1. CsBrF2 [R-3m], (0001)-plane biaxial strain: -1.5%: r²SCAN static dielectric constant κ 6.5
2. ScInN2 [P4/nmm], (001)-plane biaxial strain: +0.75%: r²SCAN out-of-plane strain ε⊥ for the (001) orientation -0.612 %
3. Zr3In [Pmmm]: GGA-PBEsol (remark: doubtful) average Fermi velocity 2.687 10⁵ m/s
4. MgZnHgO3 [P2/m]: GGA-PBEsol polycrystalline transverse sound velocity 1.878 km s⁻¹, Debye temperature derived from elastic moduli 277.5 K
5. Be4Se3O [P-43m], under uniaxial strain of +2% in the [110] direction, other dimensions fixed: SOGGA11-X calculated electronic band gap 4.37 eV
6. Zr2TiMnAl3 [P6mm]: SevenNet-l3i5 (machine-learned potential) (remark: doubtful: this method may have relaxed the cell to another structure than the given one) average volume per atom 17.8 Å^3/atom
7. BPS4 [I222]: HSE06+D3 (remark: doubtful: it relaxed to a cell whose proportions differ from the given one's by over 8%) calculated electronic band gap 3.38 eV; vs lab value: BPS4 (alloy, Ibam): band gap = 3.3 eV (UV-vis-NIR spectroscopy)
8. Ca3Mg3Ge2O2 [Fmm2]: HSE average volume per atom 18.1 Å^3/atom
9. InGa5P3Bi3 [P3m1]: GGA-PBEsol formation energy per atom -0.01 eV atom⁻¹
10. FePt2Mn [C2/m]: HISS (remark: doubtful: the cell isn't fully relaxed) average volume per atom 15.0 Å^3/atom
11. copper zinc germanium selenide [I-4]: GGA-PBEsol average volume per atom 21.4 Å^3/atom; vs lab value: Cu2ZnGeSe4 (I-42m): volume = 21.73 Å³/atom (diffraction)
12. Na2InSbIBr5 [P1]: GGA-PBEsol (remark: without LO-TO splitting) highest Γ-point phonon frequency 163 cm-1
13. Pd5Zn [Cmmm]: MS-PBEl average volume per atom 14.5 Å^3/atom
14. MoNi5 [P-62m]: HISS average volume per atom 10.9 Å^3/atom
15. PbMgSSe [R3m]: r²SCAN (remark: without LO-TO splitting) highest Γ-point phonon frequency 233 cm-1
16. MnCu8 [I4/mmm]: LDA (remark: not the ground state) calculated electronic band gap 0.00 eV